Computed values

Al4 As3 P1 in Amm2, orthorhombic, -2.4% biaxial strain in the (001) plane by r²SCAN -> calculated direct gap E_g,dir 1.800 eV
Nb2 Pd3 Te8 in Pbam, orthorhombic by PET-OMat-S (machine-learned potential) -> volume 28.6 Å³/atom
Ge1 O7 Si2 Zn1 in C2, monoclinic by mBJ -> electron effective mass m* 0.46 m₀
B1 TaC by revPBE -> volume 11.3 Å³/atom; vs experimental value: volume = 11.04 Å³/atom (diffraction)
Li1 Ni2 S4 in Fd-3m, cubic by DFT-LDA (remark: doubtful) -> density of states within about 0.4 eV of the Fermi energy 0.465 states/eV per atom
As3 Ga4 Sb1 in Amm2, orthorhombic by GGA-PBEsol -> volume 24.1 Å³/atom
Hf1 O9 Sr3 Zr2 in Cmmm, orthorhombic by GGA-PBEsol -> heat of formation -3.40 eV per atom
Ga2 In1 N3 in Cm, monoclinic, Cm order with 44% unlike pairs by DFT-LDA (remark: doubtful: it includes the strain energy of another functional's geometry) -> total energy with respect to the Cm configuration with 50% unlike-atom pairs 20.73 meV per atom
Cd1 O7 Pb1 Si2 in C2, monoclinic by SevenNet-0 (machine-learned potential) (remark: without LO-TO splitting) -> ω_max(Γ) 1012 cm⁻¹
Ge1 Sb4 Sn1 Te8 in Cm, monoclinic, -1% biaxial strain in the (100) plane by PBE+D3(BJ) -> E_strained − E_unstrained 1.409 meV per atom, mean in-plane stress σ_∥ (positive = tensile) -0.732 GPa
O1 Zn1 in P4_2/mnm, tetragonal by GW (G₀W₀@PBE) -> calculated VBM–CBM gap 1.81 eV; vs experimental value: O1 Zn1 (hexagonal): band gap = 3.3 eV (298 K, direct, approximate)
Hf1 O9 Pb3 Ti2 in Cm, monoclinic by DFT-LDA -> bulk modulus 127 GPa
S3 Se1 Ti2, two-dimensional structure by DFT-LDA -> lattice parameter along the a axis 3.289 Å, b-axis lattice constant 5.699 Å, average nearest-neighbor distance 2.382 Å, thickness excluding van der Waals radii 3.121 Å, minimum first-shell coordination distance d_min of Ti 2.337 Å, maximum first-shell bond length around titanium 2.579 Å
Ni1 O2 Zn1 in P1, triclinic by rigid-ion Morse (force field) (remark: doubtful: it relaxed to a cell whose proportions differ from the given one's by over 8%) -> Debye temperature from elastic constants 434.9 K
Hf1 Si6 Ti1 W1 in P2, monoclinic by optB88-vdW -> volume 14.8 Å³/atom
In1 P1 by GGA-PBEsol -> volume 25.3 Å³/atom; vs experimental value: volume = 25.41 Å³/atom (diffraction)
pretulite (ScPO4) by GGA-PBE -> lowest zone-center optical phonon frequency (negative if imaginary) 128.8 cm⁻¹, mean electronic dielectric constant ε_∞ 3.801, long-wavelength refractive index n_∞ averaged over polarisation directions 1.950, optical anisotropy Δn (n_e − n_o) 0.153
C3 Hf2 Mo1 in P6_3mc, hexagonal, +4.5% uniaxial strain along [11-20] by GGA-PBEsol -> avg. transverse strain ε_T -2.317 %
BaSrHf2O6 in Amm2 by HSE06@PBE -> calculated direct gap E_g,dir 5.717 eV
S1 Se1 Zn2 in P3m1, trigonal, +1% biaxial strain in the (0001) plane by PW91 -> electron effective mass m* 0.13 m₀
Ge1 N8 Si2 Sn3 in Pm, monoclinic, +0.8% biaxial strain in the (010) plane by GGA-PBE -> volume 14.2 Å³/atom
Hf1 O8 V1 Zr2 in Pmm2, orthorhombic by r²SCAN -> net magnetic moment μ 0.08 Bohr magnetons per atom
Pb1 Se3 Sn2 in P-3m1, trigonal, -1.5% uniaxial strain along [0001] by GGA-PBEsol -> avg. transverse strain ε_T 0.538 %
Hg1 S4 Se4 Zn7 in Pm, monoclinic by Stillinger-Weber (force field) -> volume 22.1 Å³/atom
Al1 O3 Sc1 in R-3c, rhombohedral, at 2.5 GPa by GGA-PBEsol -> volume 9.3 Å³/atom; vs experimental value: Al1 O3 Sc1 (Pnma) at ambient pressure: volume = 9.30 Å³/atom (293 K, diffraction)
Ga1 K2 Na1 P2 in Ibam, orthorhombic, -1.5% uniaxial strain along [010] by GGA-PBE -> maximum first-shell bond length around phosphorus 2.478 Å, avg. transverse strain ε_T 0.470 %
Ba1 O6 Pb1 Zr2 in Pmm2, orthorhombic by r²SCAN (remark: doubtful) -> hole effective mass m_h* harmonically averaged over directions 1.711 m₀
As2 Ga5 Sb3 in R3m, rhombohedral, +3% uniaxial strain along [0001], other dimensions held by r2SCAN+D3(BJ) -> E_strained − E_unstrained 8.884 meV per atom, σ_uniaxial (tensile > 0) 3.542 GPa
Bi1 La1 O6 Ti1 in P312, trigonal by GGA-PBE (remark: without LO-TO splitting) -> ω_max(Γ) 611 cm⁻¹
Ca4 O8 Pb1 Sn1 in P2/m, monoclinic, -3% biaxial strain in the (100) plane by r²SCAN (remark: doubtful) -> hole effective mass m_h* harmonically averaged over directions 1.867 m₀, E_strained − E_unstrained 21.32 meV per atom
C1 Ge2 O6 in C222, orthorhombic by GGA-PBE -> calculated VBM–CBM gap 3.41 eV
C1 Ge1 in P3m1, trigonal by GGA-PBEsol -> calculated VBM–CBM gap 1.98 eV